Computed values

[PBEsol] W-Mn-Ru compound WMnRu2 (Fm-3m), Hf_{W} center, 1 out of 8: cell length a = 6.084 Å, ⟨d⟩ from the doped site to its 8 NNs = 2.687 Å, lattice volume change on a per-atom basis = 0.758 %
[r2SCAN] Cu2CdSiSe4 (Pmn21), Tl_{Cd} center, 1 out of 4: cell length a = 8.142 Å, b-axis lattice constant = 6.793 Å, cell parameter along the c axis = 6.590 Å, ⟨d⟩ from the doped site to its 4 NNs = 2.899 Å, lattice volume change on a per-atom basis = 1.642 %
[r2SCAN] BaAl4O7 (barium aluminum oxide) (Pmn21), Ga_{Al} center (site 2 of 2), with 12.5% gallium: cell length a = 12.88 Å, b-axis lattice constant = 5.153 Å, cell parameter along the c axis = 4.920 Å, ⟨d⟩ from the doped site to its 4 NNs = 1.850 Å, lattice volume change on a per-atom basis = 0.920 %
[r2SCAN] Ti-Pt-Zn compound Ti2Pt3Zn (C2/m): cell length a = 8.564 Å, b-axis lattice constant = 3.955 Å, cell parameter along the c axis = 10.99 Å, density = 13.84 g/cm³, ⟨dNN⟩ = 2.723 Å, ∠(a, c) of the conventional cell = 105.8 degrees
[r2SCAN] Si6C5Ge (Pm): cell length a = 5.615 Å, b-axis lattice constant = 3.158 Å, cell parameter along the c axis = 7.943 Å
[r2SCAN] HgGa2Se2Te2 (C2): cell length a = 8.388 Å, b-axis lattice constant = 11.27 Å, cell parameter along the c axis = 5.996 Å
[PBEsol] Sr-Mg-Ag-Ga compound SrMgAg2Ga2, (10-10)-oriented film, thickness: approx. 12 Å: cell length a = 4.483 Å, b-axis lattice constant = 7.382 Å, ⟨dNN⟩ = 2.748 Å, z_max − z_min of the atomic positions = 10.33 Å
[PBEsol] Ru-Ir-Co compound Ru2IrCo (P-6m2): cell length a = 2.669 Å, cell parameter along the c axis = 16.66 Å
[r2SCAN] baddeleyite-type TaNO, In_{Ta} center, 1 out of 8: cell length a = 5.066 Å, b-axis lattice constant = 5.009 Å, cell parameter along the c axis = 5.284 Å, ⟨d⟩ from the doped site to its 7 NNs = 2.229 Å, lattice volume change on a per-atom basis = 2.877 %
[r2SCAN] NaCl-type YS, Se_{S} center, with 6.25% selenium: cell length a = 5.541 Å, ⟨d⟩ from the doped site to its 6 NNs = 2.860 Å, lattice volume change on a per-atom basis = 0.939 %
[PBEsol] La4HfAs5 (I4): cell length a = 9.379 Å, cell parameter along the c axis = 5.973 Å, density = 7.008 g/cm³, ⟨dNN⟩ = 2.860 Å, minimum distance between any two atoms = 2.768 Å
[r2SCAN] BaRhPt2Ga4 (R-3m): cell length a = 4.266 Å, cell parameter along the c axis = 29.20 Å, density = 9.842 g/cm³, ⟨dNN⟩ = 2.695 Å, minimum distance between any two atoms = 2.597 Å
[HSE06] Si2N2O (Cmc21), Cd substituting for Si, 1 in 16: cell length a = 9.038 Å, b-axis lattice constant = 5.509 Å, cell parameter along the c axis = 4.908 Å, ⟨d⟩ from the doped site to its 4 NNs = 2.120 Å, lattice volume change on a per-atom basis = 2.755 %
[r2SCAN] VPd9Al2 (P4/mmm), In substituting for Pd (site 1 of 4), 1 in 36: cell length a = 3.899 Å, cell parameter along the c axis = 11.54 Å, ⟨d⟩ from the doped site to its 12 NNs = 2.780 Å, lattice volume change on a per-atom basis = 1.289 %
[r2SCAN] Zr2AlC (zirconium aluminum carbide) (Cmcm): cell length a = 3.319 Å, b-axis lattice constant = 5.746 Å, cell parameter along the c axis = 14.60 Å, density = 5.284 g/cm³, ⟨dNN⟩ = 2.486 Å, avg. distance from Zr to its 3 NNs = 2.296 Å [experimental value: Zr2AlC (P63/mmc): density 5.3 g/cm³ (theoretical density from lattice parameters)]
[r2SCAN] Mg2Zn3STe4 (R3m): cell length a = 4.306 Å, cell parameter along the c axis = 52.80 Å, density = 4.625 g/cm³, ⟨dNN⟩ = 2.595 Å, minimum distance between any two atoms = 2.445 Å
[HSE06] Ba4Nb2O9 (barium niobium oxide) (P63/m), Cs_{Ba} center (site 3 of 3), 1 out of 8: cell length a = 6.146 Å, cell parameter along the c axis = 16.49 Å, ⟨d⟩ from the doped site to its 6 NNs = 3.105 Å, lattice volume change on a per-atom basis = 2.079 %
[HSE06] wurtz-stannite Ag2CdSiS4: cell length a = 7.694 Å, b-axis lattice constant = 7.081 Å, cell parameter along the c axis = 6.612 Å [experimental value: a = 7.957 Å (single crystal, 294 K, single-crystal X-ray diffraction, on the paper's own axes)]
[r2SCAN] Ti6Cd2P (titanium cadmium phosphide) (P-62m): cell length a = 7.407 Å, cell parameter along the c axis = 3.290 Å, density = 5.769 g/cm³, ⟨dNN⟩ = 2.629 Å, avg. distance from Cd to its 11 NNs = 2.942 Å
[r2SCAN] CaLaN4 (C2): cell length a = 6.508 Å, b-axis lattice constant = 4.040 Å, cell parameter along the c axis = 6.527 Å
[r2SCAN] BaGa2Se4 (Cccm), S substituting for Se (site 1 of 2), 1 in 16: cell length a = 6.282 Å, b-axis lattice constant = 11.37 Å, cell parameter along the c axis = 11.45 Å, ⟨d⟩ from the doped site to its 2 NNs = 2.302 Å, lattice volume change on a per-atom basis = -0.666 %
[r2SCAN] Ti-V-Pt compound TiV4Pt5 (P4/mmm): cell length a = 2.704 Å, cell parameter along the c axis = 19.46 Å, density = 14.32 g/cm³, ⟨dNN⟩ = 2.702 Å, minimum distance between any two atoms = 2.698 Å
[r2SCAN] scheelite-type CaMoO4, Hf_{Ca} center, 1 out of 4: cell length a = 5.133 Å, cell parameter along the c axis = 11.10 Å, ⟨d⟩ from the doped site to its 8 NNs = 2.216 Å, lattice volume change on a per-atom basis = -5.938 %
[r2SCAN] ScNbGe (scandium niobium germanide) (P4/nmm): cell length a = 3.921 Å, cell parameter along the c axis = 7.413 Å, density = 6.132 g/cm³, ⟨dNN⟩ = 2.798 Å, minimum distance between any two atoms = 2.773 Å
[r2SCAN] Y-Rh-Au compound YRhAu2 (P4/mmm): cell length a = 4.083 Å, cell parameter along the c axis = 4.345 Å
[r2SCAN] chalcopyrite AgAlTe2, Cl_{Te} center, 1 out of 16: cell length a = 6.378 Å, cell parameter along the c axis = 12.15 Å, ⟨d⟩ from the doped site to its 4 NNs = 2.920 Å, lattice volume change on a per-atom basis = 0.470 %
[r2SCAN] IrAl6Si2 (iridium aluminum silicide) (P31m), Ru_{Ir} center, 1 out of 6: cell length a = 6.662 Å, cell parameter along the c axis = 3.724 Å, ⟨d⟩ from the doped site to its 9 NNs = 2.525 Å, lattice volume change on a per-atom basis = -0.311 %
[r2SCAN] zircon-type ScAsO4, Si_{As} center, with 16.7% silicon: cell length a = 6.732 Å, cell parameter along the c axis = 6.120 Å, ⟨d⟩ from the doped site to its 4 NNs = 1.628 Å, lattice volume change on a per-atom basis = -0.729 %
[r2SCAN] Nb-Au-Al compound NbAuAl (I4mm): cell length a = 2.994 Å, cell parameter along the c axis = 11.08 Å
[PBEsol] Ta-Co compound TaCo2 (Fd-3m), vanadium substituting for tantalum, 1 out of 8: cell length a = 6.618 Å, ⟨d⟩ from the doped site to its 16 NNs = 2.746 Å, lattice volume change on a per-atom basis = -1.132 %
[HSE06] Mg2SiO4 (P-3m1), Mn substituting for Si, 1 in 6: cell length a = 5.943 Å, cell parameter along the c axis = 4.826 Å, ⟨d⟩ from the doped site to its 4 NNs = 1.772 Å, lattice volume change on a per-atom basis = 0.959 %
[r2SCAN] Ta5GaB2 (tantalum gallium boride) (Fmmm): cell length a = 8.849 Å, b-axis lattice constant = 8.852 Å, cell parameter along the c axis = 11.65 Å